PdNiSi2(010) (#11), film 6.8 angstroms in thickness
functional: DFT (PBEsol)
surface energy σ: 1.84 J m-2

GeP3(10-11) (#166), film 5.1 angstroms in thickness
functional: DFT (PBEsol)
theoretical energy band gap: 0.00 eV

Ga2NAs (R3m)
functional: DFT (PBE)
remark: doubtful
mean magnitude of the group velocity on the Fermi surface: 4.114 10⁵ m/s

3R-TaSe2, atomically thin sheet, 4L
functional: PBE+D3(BJ)
E_vac − EF: 5.42 eV
experimental value: TaSe2 (P63/mmc): work function 5.5 eV (film, 4 layers, in-situ ultraviolet photoemission)

HfTiN (#65), neutral point defect v_{N} (next to 4 Hf and 2 Ti), 24-site supercell, all Δμ = 0 relative to the elemental phases
functional: WC
remark: doubtful: it includes the strain energy of another functional's geometry
E_f: 4.54 eV

CoAl (P213), Si substituting for Al, 6.25% Si
functional: DFT-LDA
average DOS within approximately ±0.4 eV of the Fermi level: 0.890 states/eV per atom

CaMg4O5 (#166)
functional: MACE-MPA-0+D3(BJ) (machine-learned potential)
formation energy: -2.98 eV per atom

InF3 (R-3c), neutral F vacancy, 32-atom cell
functional: DFT (PBE)
average outward displacement of the defect's nearest neighbors: 0.048 Å
greatest distance moved by any host atom: 0.134 Å

PbSiCS (#160), atomically thin sheet, layer count 1
functional: HSEsol
remark: doubtful
VBM depth below vacuum: 4.92 eV

Pd4TeSeS6 (P1)
functional: PET-MAD-S 1.6 (machine-learned potential)
G_Hill: 20.15 GPa
Young's modulus (Voigt–Reuss–Hill average): 50.82 GPa
highest Γ-point phonon frequency of the simulation cell: 467.7 cm⁻¹
enthalpy of mixing ΔH_mix from the Pc end members Pd2SeS3 and Pd2TeS3: 0.306 meV/atom
Poisson's ratio (Hill): 0.261
longitudinal acoustic velocity (polycrystalline average): 3.425 km s⁻¹

Sr3As2O8 (#166), neutral point defect v_{O} (3-fold site), 52-site supercell, all Δμ = 0 relative to the elemental phases
functional: DFT (PBE)
E_f: 2.68 eV

Mo2S2SeTe, atomically thin sheet
functional: HSE06 hybrid DFT
remark: doubtful
VBM depth below vacuum: 5.26 eV

HfZrN2I2 (#160), neutral point defect v_{N} (next to 1 Hf and 3 Zr), 24-atom simulation cell
functional: PBE+D3(BJ)
remark: doubtful: the moment doesn't fit the electron count, so bands are partly filled on this k-mesh
M_tot per cell: 0.552 μ_B
highest spin moment of any atom: 0.061 μ_B

rock-salt InN(001) (#225), film 18.6 angstroms in thickness
functional: DFT (PBEsol)
surface energy σ: 0.93 J m-2

Cs2TiCl6 (#225), point defect S_{Cl}, site fraction 1/24
functional: DFT-LDA
theoretical largest gap near EF: 1.334 eV
theoretical HOMO-LUMO energy gap ΔEHL: 0.000 eV
experimental value: Cs2TiCl6 (Fm-3m): optical gap 2.54 eV (film, optical absorption onset)

Ta3Nb2CrN6 (#143)
functional: DFT (PBEsol)
formation energy: -1.15 eV per atom

Ta2NiS5 (#63), atomically thin sheet, 2L
functional: r2SCAN meta-GGA
theoretical energy band gap: 0.00 eV
experimental value: Ta2NiS5 (Cmcm): optical gap 0.27 eV (for direct transitions, at an unstated temperature, by infrared spectroscopy, on a single crystal)

MgO(001) (#225), film 8.4 angstroms in thickness
functional: PBE+D3(BJ)
theoretical energy band gap: 3.64 eV
experimental value: bulk MgO (Fm-3m): band gap 7.7 eV (approximate)

CuInAl (F-43m)
functional: DFT (PBE)
unit cell dimension a: 6.096 Å
density: 6.022 g/cm³
mean nearest-neighbor separation: 2.639 Å
shortest interatomic distance d_min: 2.639 Å

InGa4As5 (#44)
functional: DFT (PBE)
formation energy: -0.32 eV per atom

MgZnO2, film with its surfaces parallel to the (110) planes, slab thickness ca. 8 Å, Miller indices {100} in the underlying cubic lattice, Sn substitution at the outermost Zn positions
functional: HSE06@PBE
theoretical direct gap Eg,dir: 3.770 eV

GaAlSb2 (#26)
functional: r2SCAN meta-GGA
unit cell dimension a: 4.345 Å
lattice parameter b: 7.512 Å
lattice constant c: 7.158 Å
density: 4.837 g/cm³
mean nearest-neighbor separation: 2.660 Å
shortest interatomic distance d_min: 2.655 Å

Ta2TiGe2Si4 (#21)
functional: PET-MAD-S 1.6 (machine-learned potential)
formation energy: -0.41 eV per atom

CuBi2 (#140)
functional: DFT-LDA
theoretical energy band gap: 0.00 eV

Ge (P43212), (001) surface, 5.4 Å film, hydrogen-capped
functional: HSE06 hybrid DFT
theoretical direct gap Eg,dir: 2.618 eV

IrPt (#166)
functional: DFT-LDA
average DOS within approximately ±0.4 eV of the Fermi level: 1.255 states/eV per atom

PtSeTe (#156), point defect P_{Se}, 11.1% P doping
functional: PBE+D3(BJ)
average DOS within approximately ±0.4 eV of the Fermi level: 0.312 states/eV per atom

Li2Au5(100) (#12), film 14.0 angstroms in thickness
functional: DFT (PBEsol)
surface energy σ: 0.90 J m-2

Sn5S7Se3 (#8), atomically thin sheet, 2L
functional: PBE+D3(BJ)
harmonic average of the effective mass of holes over crystal directions: 0.404 mₑ

zinc-blende GaP (F-43m)
functional: DFT (PBEsol)
remark: doubtful
incompressibility: 80 GPa
experimental value: bulk modulus 88 GPa (293 K)

Nb2SSe3, sheet
functional: r²SCAN+rVV10
E_vac − EF: 5.77 eV

Cd2SSe (P3m1), neutral Se-on-S antisite (site 1 of 2), 32-atom cell, from the pure elements
functional: DFT (PBEsol)
E_f: 0.13 eV